Calculated properties

Sc₂MoAl₂Ga (space group C2/m, #12); r2SCAN+SOC; DOS near EF (about ±0.2 eV) 0.705 states/eV per atom
BaMgZrSe₄ (space group P4/nbm, #125), +2.4% biaxial strain in the (001) plane; DFT-r2SCAN; cell parameter a 8.478 Å; c lattice constant 6.609 Å; ρ_calc 3.976 g/cc; nearest-neighbor distance averaged over all atoms 2.691 Å; minimum distance from Mg to its nearest neighbors 2.627 Å; distance from Mg to its farthest first-shell neighbor 2.627 Å
LaAgSi (space group I41md), -1.2% biaxial strain in the (001) plane; DFT-r2SCAN; strain component in the direction normal to (001) 0.858 %
RaMg2SeS2 (space group Immm); DFT-PBEsol; hole conductivity effective mass (directional harmonic mean) 0.407 m0; G_VRH 29.14 GPa; modulus of elasticity (Hill average) 74.01 GPa; Poisson's ratio νH in the Hill approximation 0.270; polycrystalline longitudinal sound velocity 4.411 km/s
ε-Cu3Sn (space group Pmmn), -1.2% biaxial strain in the (010) plane; MACE-MPA-0 (machine-learned potential); atomic volume 14.3 Å3/atom [measured: unstrained Cu3Sn (Pmmn): volume 14.05 Å³/atom (diffraction)]
Sr₃ZnO (space group Pm3̄m, #221); SevenNet-0 (machine-learned potential); minimum optical phonon frequency ω_min at the Γ point (imaginary modes negative) 49.03 1/cm
Ni₇Ag (space group Fm3̄m, #225); rev-vdW-DF2 (remark: doubtful); DOS near EF (about ±0.2 eV) 1.556 states/eV per atom
Ga₄Al₃P₇ (space group R3m, #160); DFT-r2SCAN; atomic volume 20.4 Å3/atom
Ca₃AlN₃ (space group P4/mmm, #123); DFT-HSE06; DOS near EF (about ±0.2 eV) 0.129 states/eV per atom; G_VRH 38.27 GPa; modulus of elasticity (Hill average) 98.93 GPa; stiffness matrix element C11 144.1 GPa; stiffness matrix element C12 37.39 GPa; stiffness matrix element C13 50.47 GPa
wurtzite-derived Mg₂PN₃; PET-OMat-S (machine-learned potential); κl,avg (300 K) 22.80 W m⁻¹ K⁻¹; lattice thermal conductivity (κxx + κyy + κzz)/3 at 300 K with one isotope per element 23.36 W m⁻¹ K⁻¹
Ge₅Si (space group I4̄m2, #119), +0.8% biaxial strain in the (001) plane; DFT-HSE06; strain component in the direction normal to (001) -0.422 %
PbAs₂Te₄ (space group R3̄m, #166); DFT (LDA) (remark: without LO-TO splitting); ω_max(Γ) 189 1/cm
CdZn₄SSe₄ (space group R3m, #160); vdW-DF3-opt1; atomic volume 22.9 Å3/atom
Nb₂InC (niobium indium carbide) (space group R3̄m, #166); DFT (LDA); atomic volume 15.3 Å3/atom
KGeP (space group P3m1, #156); DFT-PBEsol (remark: without LO-TO splitting); ω_max(Γ) 350 1/cm
SnCO₂Cl (space group C2/m, #12); DFT (LDA); hole conductivity effective mass (directional harmonic mean) 1.122 m0
MgRh₅ (space group P6̄2m, #189), +2% biaxial strain in the (0001) plane; DFT-PBEsol (remark: without LO-TO splitting); ω_max(Γ) 308 1/cm
MgSe (space group R3m), +3% uniaxial strain along [1-100]; DFT-HSE06; computed Eg^dir 3.511 eV [measured: unstrained MgSe (zinc blende, F-43m): band gap 4.05 eV (300 K)]
CdO (cadmium oxide) (space group R3m, #160), -1% uniaxial strain along [0001]; DFT-PBEsol; strain energy Es 0.256 meV atom⁻¹; σ (uniaxial, tension positive) -0.517 GPa
Ag₂AlGaS₄ (space group I4̄, #82); DFT-PBEsol; atomic volume 20.8 Å3/atom
CaRh₂TlGe (space group I4mm, #107), at 5 GPa; SevenNet-0 (machine-learned potential); minimum optical phonon frequency ω_min at the Γ point (imaginary modes negative) 63.19 1/cm
Cu₂TlAlSe₄ (space group I4̄2m, #121); DFT-PBEsol; incompressibility 64 GPa
Ti3WPt2 (space group P4/mmm); MACE-MPA-0 (machine-learned potential) (remark: without LO-TO splitting); ω_max(Γ) 264 1/cm
ZrAg2Ga (space group I4/mmm); DFT-PBEsol; incompressibility 119 GPa
Zr₃Au₃Cu₂ (space group P6̄2m, #189); PET-OMAD-S (machine-learned potential); formation enthalpy -0.44 eV atom⁻¹
L12 Ni₃Co, +0.8% biaxial strain in the (001) plane; DFT-r2SCAN (remark: doubtful: the cells may be in different spin or electronic states, so their differences needn't come from the stated change); DOS near EF (about ±0.2 eV) 1.131 states/eV per atom; ⟨vF⟩ 2.738 10⁵ m/s; spin polarisation in the vicinity of the Fermi level -76.98 %; maximum site-projected spin moment 2.040 Bohr magnetons; strain energy Es 0.699 meV atom⁻¹; mean in-plane stress (negative in compression) -1.346 GPa [measured: unstrained Ni3Co (Fm-3m): ordered moment 1.9 μB (for Co, neutron diffraction)]
Ga₃AlSb₄ (space group P4̄m2, #115); PET-OMat-S (machine-learned potential); κl,avg (300 K) 25.04 W m⁻¹ K⁻¹; κL (⊥ c, 300 K) 26.82 W m⁻¹ K⁻¹; κL along the c axis at 300 K 21.48 W m⁻¹ K⁻¹; lattice thermal conductivity (κxx + κyy + κzz)/3 at 300 K with one isotope per element 25.46 W m⁻¹ K⁻¹
Ga2AlNP2 (space group I-4m2), +1.5% uniaxial strain along [001]; PBEsol+D3(BJ); atomic volume 16.6 Å3/atom
Ba₂AgAuSb₂ (space group Pc, #7), +0.5% uniaxial strain along [100]; r2SCAN+SOC (remark: doubtful: the gap is so narrow that the bands may be crossed or inverted); computed Eg^dir 0.187 eV
SrAg₂Se₂ (space group I4/mmm, #139); DFT-PBEsol; Debye temperature from elastic constants 201.8 K
CsAcSe₂ (space group P6₃/mmc, #194), +1.6% biaxial strain in the (11-20) plane, other dimensions held; DFT-r2SCAN; minimum optical phonon frequency ω_min at the Γ point (imaginary modes negative) 22.89 1/cm; average high-frequency dielectric constant 4.392; zero-frequency electronic refractive index (directional average) 2.096
Zn₃Si (space group P6₃/mmc, #194); HSE12s; DOS near EF (about ±0.2 eV) 0.334 states/eV per atom